A Hg-for-In substitution (Hg_In) (site 1 of 3) in Au₄In₇Sn (P4̄3m, #215) (1/14 substitution) was studied in DFT (PBE), where its lattice parameter a equals 6.709 angstrom, its average bond length at the dopant site (4 nearest neighbors) equals 2.953 angstrom and its ΔV_atom/V_atom equals 0.116 %.

Within vdW-DF-cx, neutral antisite Te on the Se sublattice (Te_Se) (site 2 of 3) in Mo₄SSe₃Te₄ (P3m1, #156) (48-atom supercell) is found to have a calculated energy of the lowest unoccupied state relative to the highest occupied state of 0.114 eV.

Within PET-MAD-S 1.6 (machine-learned potential), As₂P₄PbSn₂Zn₃ (I2₁2₁2₁, #24) is found to have an average volume per atom of 23.9 Å^3/atom.

Within PET-MAD-S 1.6 (machine-learned potential), Pb5S4Se (I4/mmm) (remark: without LO-TO splitting) is found to have a highest optical phonon frequency at Γ of 223 1/cm.

Ag₃Au (P6₃/mmc, #194) was studied in PET-OMAD-S (machine-learned potential), where its average volume per atom equals 16.7 Å^3/atom.

Within DFT (PBEsol), InN₂Sc (R3̄m, #166) is found to have an average volume per atom of 11.9 Å^3/atom.

C substituting for N in w-BN (P63mc) (1 in 18) was studied in DFT (LDA), where its lattice parameter a equals 2.532 angstrom, its lattice constant c equals 4.197 angstrom, its average bond length at the dopant site (4 nearest neighbors) equals 1.572 angstrom and its ΔV_atom/V_atom equals 0.795 %.

Within BLYP, the (112̄0) AsIn₂P surface (P3m1, #156) (8.4 Å thick) (remark: doubtful: it includes the strain energy of another functional's geometry) is found to have a γ_surf of 0.31 J/m^2.

Neutral antisite C on the W sublattice (C_W) (site 2 of 2) in C₂SiW (P3m1, #156) (32-atom supercell) was studied in DFT (LDA), where its density of states N(E) averaged over approximately EF ± 0.4 eV equals 0.314 states/eV per atom.

Within revPBE, the (111) Mo surface (7.3 Å thick) (remark: doubtful: it includes the strain energy of another functional's geometry) is found to have a γ_surf of 3.12 J/m^2. Experimentally, Mo (Im-3m) has a mean surface energy of 1.96 J/m² (solid-vapor, at the melting point).

W substituting for Ir in IrO2 (P42/mnm) (1 in 8) was studied in DFT (r2SCAN), where its lattice parameter a equals 4.544 angstrom, its lattice constant c equals 3.162 angstrom, its average bond length at the dopant site (6 nearest neighbors) equals 1.944 angstrom and its ΔV_atom/V_atom equals 1.158 %.

The (11-20) surface of CuZnSSe (P3m1) (5.7 Å film) was studied in DFT (PBE), where its average distance from each atom to its closest neighbor equals 2.288 angstrom, its extent of the slab's atomic coordinates along the surface normal equals 4.093 angstrom and its minimum nearest-neighbour distance equals 2.215 angstrom.

A Zn-for-Hg substitution (Zn_Hg) (site 2 of 2) in a sheet of Hg₆O₇Si₂ (Zn doping level: 16.7%) was studied in DFT (PBE), where its conduction band minimum below the vacuum level equals 3.56 eV.

CGe₇ (P4̄3m, #215) was studied in DFT (PBE), where its E_form equals 0.30 eV atom⁻¹.

The (112̄0) facet of breithauptite (NiSb) (3.9 Å thick) was studied in r2SCAN+rVV10 (remark: doubtful: it includes the strain energy of another functional's geometry), where its γ_surf equals 0.99 J/m^2.

Within DFT (PBEsol), the neutral As vacancy (V_As) in AsIn (P3m1, #156) ((0001)-oriented, in-plane biaxial strain of +2%, supercell size 36 atoms) is found to have an average outward relaxation of the first-neighbor shell around the defect of -0.182 angstrom and a maximum atomic displacement in the host lattice of 0.712 angstrom.

C substituting for Ge (site 4 of 4) in SiGe (P1) (1 in 16) was studied in DFT (PBEsol), where its calculated largest Eg near the Fermi energy equals 0.339 eV and its calculated energy of the lowest unoccupied state relative to the highest occupied state equals 0.339 eV. Measurements on Si0.5Ge0.5 (alloy, amorphous) find an optical gap of 1.45 eV (film, hydrogenated a-Si,Ge:H, about 50 at.% Ge, glow discharge, Tauc plot).

Within DFT (PBEsol), a neutral O vacancy (site 8 of 8) in Ba3Al2TiO8 (Cm) (28-atom cell) is found to have an average outward relaxation of the first-neighbor shell around the defect of -0.077 angstrom and a maximum atomic displacement in the host lattice of 0.107 angstrom.

wolframite InTaO4 (P2/c) was studied in DFT (PBEsol), where its calculated energy band gap equals 3.64 eV.

Within vdW-DF-cx, S substituting for As in Al2SbAs (P-4m2) (1 in 8) (remark: doubtful: it includes the strain energy of another functional's geometry) is found to have an energy of substitution of 0.12 eV.

Within PET-OMAD-S (machine-learned potential), rock-salt SbSc is found to have an average volume per atom of 24.4 Å^3/atom. When it is measured, the volume is 25.14 Å³/atom (diffraction).

The neutral O vacancy (V_O) (next to 1 Mg and 3 Zn) in MgO₂Zn (R3m, #160) (28-atom supercell) was studied in HSEsol, where its calculated largest Eg near the Fermi energy equals 3.090 eV and its calculated energy of the lowest unoccupied state relative to the highest occupied state equals 3.090 eV. When Mg0.5Zn0.5O (alloy) is measured, the band gap is 4.5 eV (film).

Within SevenNet-l3i5 (machine-learned potential), a nanosheet of GePb₃S₄ (remark: doubtful: the cell and its end members may not have kept one structure) is found to have an E_mix (reference: PbS and GeS sheets of the same type) of 23.41 meV per atom.

Neutral antisite Zr on the Hf sublattice (Zr_Hf) in HfW₄Zr (F4̄3m, #216) (24-atom supercell, elemental reference states) was studied in revPBE (remark: doubtful: it includes the strain energy of another functional's geometry), where its formation energy E_f equals 0.08 eV.